Simulation summary

## GeSi3 (P2/m), (001) surface, H-terminated 6.7 Å slab
PBE0@PBE results
calculated smallest direct gap: 2.408 eV

## Zn2STe (P3m1)
DFT (PBEsol) results
calculated smallest direct gap: 0.228 eV

## zinc blende indium(III) phosphide, (110) surface, 8.4 Å slab
PBE+D3(BJ) results
calculated smallest direct gap: 1.215 eV
experimental value: bulk InP (zincblende, F-43m): band gap 1.34 eV (300 K, direct)

## platinum(IV) fluoride (Fdd2), (100) surface, 13.9 Å slab
DFT (PBEsol) results
calculated smallest direct gap: 0.945 eV

## 2H-tin(IV) sulfide, two-dimensional crystal, 3L
DFT (PBE) results
calculated smallest direct gap: 1.727 eV
experimental value: bulk SnS2 (CdI2 type (C6), P-3m1): smallest direct gap 2.88 eV (direct transition, optical absorption)

## Al5PAs4 (R3m), (11-20) surface, 8.0 Å film
HSEsol results
calculated smallest direct gap: 2.125 eV

## AuInTe2 (P3m1), (11-20) surface, 4.5 Å slab
DFT-LDA results
calculated smallest direct gap: 1.717 eV

## tungstenite (tungsten disulphide) (P63/mmc), two-dimensional crystal, 3L
HSE06@PBE results
calculated smallest direct gap: 2.357 eV
experimental value: bulk WS2 (P63/mmc): smallest direct gap 1.97 eV (spectroscopic ellipsometry)

## Ba2CdAs2 (Cmc21), (100) surface, 9.1 Å slab
HSE06@PBE results
calculated smallest direct gap: 1.073 eV

## InAl2PAs2 (Imm2)
HSE06@PBE results
calculated smallest direct gap: 1.829 eV

## PbCdSSe (R3m), (11-20) surface, 4.2 Å slab
PBE0@PBE results
calculated smallest direct gap: 3.439 eV

## SnGeTe2 (Cm), (010) surface, 6.4 Å slab
DFT-LDA results
calculated smallest direct gap: 0.552 eV

## hafnium zirconate (P21/m)
DFT (PBE) results
calculated smallest direct gap: 4.388 eV

## MgZn3O4 (R-3m), (11-20) surface, 6.1 Å slab
DFT (PBE) results
calculated smallest direct gap: 0.496 eV
experimental value: Mg0.25Zn0.75O (alloy, wurtzite, P63mc): band gap 3.8 eV (film, 300 K, optical absorption)

## SnPtSe4 (P2/m), two-dimensional crystal, 2L
PBE+D3(BJ) results
calculated smallest direct gap: 0.913 eV

## In2PBr (Pmn21), two-dimensional crystal, layer number N = 1
PBE+D3(BJ) results
calculated smallest direct gap: 0.939 eV

## zirconium oxide (P42/nmc)
DFT (PBE) results
calculated smallest direct gap: 4.004 eV
experimental value: ZrO2 (tetragonal, P42/nmc): smallest direct gap 5.87 eV (film, nanostructure, 5 nm layers in Al2O3 nanolaminate, Al2O3 absorption subtracted, optical transmission and reflection)

## GaAlAsSb (P3m1), (11-20) surface, 8.4 Å slab
HSE06 hybrid DFT results
calculated smallest direct gap: 1.911 eV

## Li2TaSbO6 (R-3), (11-20) surface, 10.4 Å film
HSE06@PBE results
calculated smallest direct gap: 3.964 eV

## bismuth antimonide (R3m), (11-20) surface, 4.5 Å slab
LAK results
calculated smallest direct gap: 0.405 eV

## KLaTi2O6 (I-42m), (100) surface, 5.5 Å slab
DFT (PBEsol) results
calculated smallest direct gap: 3.180 eV

## Lu2YN3 (Immm), (010) surface, 4.8 Å film
HSE06 hybrid DFT results
calculated smallest direct gap: 1.605 eV

## Sr2CN2Cl2 (C2/m), (100) surface, 4.8 Å film
HSE06@PBE results
calculated smallest direct gap: 4.822 eV

## InAlP2, (11-20)-oriented film, ≈8-Å-thick layer, film plane {110} in the underlying cubic frame
optB88-vdW results
calculated smallest direct gap: 1.674 eV

## B1 potassium fluoride, (001) surface, 10.8 Å slab
HSE06@PBE results
calculated smallest direct gap: 7.102 eV
experimental value: bulk KF (Fm-3m): band gap 11.0 eV

## MgTiNi2Bi2 (R3m), (11-20) surface, 8.6 Å slab
DFT (PBE) results
remark: doubtful: the gap is so narrow that the bands may be crossed or inverted
calculated smallest direct gap: 0.114 eV

## Ga2AlAs2Sb (Imm2), (100) surface, 8.4 Å slab
HSE06@PBE results
calculated smallest direct gap: 1.318 eV

## CuNbO3 (C2/m), (100) surface, 10.2 Å slab
DFT (PBE) results
calculated smallest direct gap: 1.398 eV
experimental value: bulk CuNbO3 (Pc): band gap 1.57 eV (powder, diffuse reflectance)

## gallium(II) selenide (C2/m), two-dimensional crystal, layer number N = 1
rev-vdW-DF2 results
calculated smallest direct gap: 2.077 eV
experimental value: bulk GaSe (ε, P-6m2): smallest direct gap 2.13 eV (single crystal, 4.2 K, magneto-optical absorption)

## B3BiAsSb (P3m1), (11-20) surface, 3.7 Å slab
DFT (PBE) results
calculated smallest direct gap: 1.315 eV

## α-cristobalite-like carbon dioxide (P41212), (001) surface, 9.9 Å slab
HSE03 results
calculated smallest direct gap: 7.522 eV

## Li2BiNbO6 (R-3), (11-20) surface, 7.9 Å slab
HSE06@PBE results
calculated smallest direct gap: 2.479 eV